{"formula": "C38-type manganese aluminum germanide", "case": "-3% uniaxial deformation along [001]", "xc": "DFT (PBE)", "density of states within about 0.2 eV of the Fermi level [states/eV per atom]": 0.505, "spin polarisation near the Fermi level [%]": -54.04, "largest spin moment on one atom [μB]": 1.838, "measured": "unstrained MnAlGe (P4/nmm): ordered moment = 1.4 μB (powder, for Mn, neutron diffraction)"}
{"formula": "MnRuPtGa", "sg": "F-43m", "xc": "DFT (r2SCAN)", "net moment [μB per atom]": 1.04}
{"formula": "In3AlSe4", "sg": "I-42m", "xc": "DFT (PBEsol)", "volume [Å³ per atom]": 25.6}
{"formula": "W2SSe3", "sg": "C2/m", "case": "+2% isotropic strain within the (100) plane", "xc": "GFN1-xTB (tight binding)", "volume [Å³ per atom]": 19.0}
{"formula": "KO4Br", "sg": "I41/a", "xc": "DFT (r2SCAN)", "mean electron mass [electron masses]": 0.86}
{"formula": "SnGe5N8", "sg": "Pm", "case": "[001]–[010] shear strain: +5.4%", "xc": "DFT (PBEsol)", "mean distance to the nearest neighbour [Å]": 1.849, "shortest distance from Ge to its first shell of neighbours [Å]": 1.804, "longest distance from Ge to its first shell of neighbours [Å]": 1.893}
{"formula": "ZnSnO2", "sg": "P4/nmm", "xc": "DFT (PBE)", "volume [Å³ per atom]": 17.8}
{"formula": "AlWMo2", "sg": "P2/m", "case": "+1.6% biaxial strain in the (100) plane", "xc": "PET-OMat-S (machine-learned potential)", "energy relative to the unstrained cell [meV/atom]": 9.534, "mean in-plane stress, positive in tension [GPa]": 5.949}